Calculated properties

1. hexagonal NbSe2 (space group P-62c), (0001) facet: r2SCAN+rVV10 WF 5.62 eV; vs measured: NbSe2 (P63/mmc): work function 5.9 eV
2. Ti6Ru6OsAl (space group C2/m), (010) surface: r2SCAN WF 4.59 eV
3. ZrIr (space group Pnma), (101) surface: PBEsol WF 3.38 eV
4. Ni2Ga2Al (space group P-3m1), (02-21) surface, no spin: PBEsol WF 4.32 eV
5. orthorhombic Cu9La3Ni2 (space group Immm), (1 2 3) facet, no spin: r2SCAN WF 3.33 eV
6. orthorhombic BaIn2Pd (space group Cmcm), (1 3 0) facet: r2SCAN WF 3.36 eV
7. tetragonal AlCo2GeTa2 (space group P-4m2), (1 1 0) facet: r2SCAN WF 3.87 eV
8. tetragonal B2Nb2W (space group P4/mbm), (1 0 0) facet: r2SCAN WF 4.06 eV
9. trigonal CsSc2Si2Te2 (space group P-3m1), (0001) facet: r2SCAN WF 1.50 eV
10. Cu3O4 (space group Cmmm), (130) surface: r2SCAN+U+rVV10 WF 7.05 eV
11. Fe5Pt4Au (space group P4/m), (211) surface: r2SCAN WF 4.68 eV
12. tetragonal BaTc3Ti2 (space group P4/nmm), (0 0 1) facet: r2SCAN WF 2.16 eV
13. tetragonal LuRu4Sc2W (space group P4/mmm), (4 2 1) facet: r2SCAN WF 3.58 eV
14. monoclinic Al3Fe2 (space group C2/m), (1 0 0) facet: r2SCAN WF 4.14 eV
15. Ca2Mg12Mn4Rh9Pd8 (space group P-3m1), (0001) surface: r2SCAN WF 2.44 eV
16. tetragonal As5Ba2Cu4Ru2 (space group I4/mmm), (1 0 7) facet: r2SCAN WF 4.05 eV
17. rhombohedral AlCl3LiNb2Se3Te (space group R3), (0001) facet: r2SCAN+rVV10 WF 5.39 eV
18. A15 IrMo3, (1 1 1) facet: r2SCAN WF 4.27 eV
19. monoclinic Ni2PtSi6 (space group C2/c), (1 3 -3) facet, no spin: r2SCAN WF 4.76 eV
20. hexagonal Se2Ta (space group P-62c), (0001) facet: r2SCAN+rVV10 WF 5.50 eV; vs measured: Se2Ta (P63/mmc): work function 5.5 eV (film, 4 layers, in-situ ultraviolet photoemission)
21. triclinic La2Ru2Tm3 (space group P-1), (1 0 1) facet: r2SCAN WF 2.76 eV
22. monoclinic C6NbTi5 (space group C2/m), (1 0 -1) facet: r2SCAN WF 4.20 eV
23. orthorhombic Ba2Cu3O7Y (space group Pmmm), (1 1 2) facet: r2SCAN WF 4.29 eV; vs measured: Ba2Cu3O7Y (Pmmm): work function 6.1 eV (approximate)
24. orthorhombic IrOTi3 (space group Cmcm), (0 1 0) facet: r2SCAN WF 3.59 eV